We ran r2SCAN+U on monoclinic Mn7O6F2 (Cm) and found that its D_calc is 3.95 g/cm^3 and its ΔE vs. competing phases is 120 meV per atom. We ran PBE force theorem on tetragonal RbCoO2 (I-42d) (transition: Néel) and found that its θCW (magnetic force theorem) is -989 K, its magnon bandwidth from the magnetic force theorem is 222 meV and its magnon speed vm (force theorem) is 70.3 km/s. We ran HSE06 on rhombohedral TiV(BO3)2 (R-3) and found that its E_f is -2.72 eV per atom. When rhombohedral CsBaF3 (R-3) is calculated with r2SCAN, the D_calc is 4.14 g/cm^3, the ΔE vs. competing phases is 78 meV per atom and the crystal binding energy relative to isolated atoms is 4.65 eV per atom. When FeSbO2F2 (C2/c) is calculated with r2SCAN+U, the E_f is -2.08 eV per atom. When orthorhombic lanthanum cuprate (Cmce) is calculated with r2SCAN+rVV10, the D_calc is 7.16 g/cm^3, the ΔE vs. competing phases is 15 meV per atom and the crystal binding energy relative to isolated atoms is 6.34 eV per atom. Measurements on it find a density of 7.03 g/cm³ (single crystal, annealed in N2). When orthorhombic MgFeGe2 (Cmcm) is calculated with r2SCAN, the E_f is 0.00 eV per atom. We ran HSEsol on orthorhombic Li4GeSe4 (I222) and found that its total magnetic moment per atom is 0.00 μB per atom. When PrPtSi (I41md) is calculated with PBE, the V/N is 21.9 Å³/atom. When rhombohedral K2Cu3RhO6 (R-3m) is calculated with r2SCAN, the E_f is -1.05 eV per atom. We ran PBE on rhombohedral Mg5PdO4 (R-3m) and found that its B0 is 128 GPa. We ran HSE06 on monoclinic Cs3TlF6 (P21/c) and found that its computed VBM–CBM gap is 5.70 eV. When tetragonal silicon diarsenide (I-4) is calculated with r2SCAN+rVV10, the E_f is 0.03 eV per atom. In experiments on SiAs2 (Pbam), the formation enthalpy is -11.1 kJ/mol (298 K, direct synthesis drop calorimetry). When FeH2 (I4/mmm) is calculated with r2SCAN, the largest atomic magnetic moment is 3.14 Bohr magnetons, the μ_0M_s is 0.00 T and the energy change from FM to the most stable non-FM ordering is -108 meV per magnetic atom. When rhombohedral PbMoF6 (R-3) is calculated with r2SCAN+U, the computed VBM–CBM gap is 1.72 eV. We ran r2SCAN on rhombohedral NaInS2 (R-3m) and found that its ΔE_rxn for S(s) loss is 1.58 eV per S atom and its mass of sulfur liberated in step 1 relative to initial sample mass is 7.9 %. We ran r2SCAN on YNi12B6 (R-3m) and found that its total magnetic moment per atom is 0.00 μB per atom. We ran r2SCAN+U on NiMn2F6 (P-31m) and found that its computed smallest direct band-gap energy Eg,dir is 3.56 eV. We ran r2SCAN+rVV10 on Cs2LiBi (Cmcm) and found that its D_calc is 4.48 g/cm^3, its ΔE vs. competing phases is 3 meV per atom and its crystal binding energy relative to isolated atoms is 2.00 eV per atom. We ran r2SCAN on trigonal Sc2TaCu2P4 (P-3m1) and found that its D_calc is 5.86 g/cm^3, its crystal binding energy relative to isolated atoms is 5.11 eV per atom and its Fermi-level density of states is 0.30 per eV per atom. We ran HSE06 on orthorhombic CsCu2I3 (Cmcm) and found that its computed VBM–CBM gap is 3.24 eV. When tetragonal BaLa2ZnO5 (I4/mcm) is calculated with HSE06, the computed VBM–CBM gap is 4.66 eV. Experimentally, it has an optical gap of 4.7 eV (roughly, from a Tauc plot for an indirect gap, at an unstated temperature, by diffuse reflectance, on a powder). When rhombohedral Na2WBr6 (R-3) is calculated with r2SCAN+rVV10, the computed VBM–CBM gap is 0.11 eV. When rhombohedral potassium iodate (R3m) is calculated with HSE06, the computed VBM–CBM gap is 3.63 eV. Experimentally, KIO3 (P1) has an optical gap of 4.02 eV (single crystal, 298 K, optical absorption edge).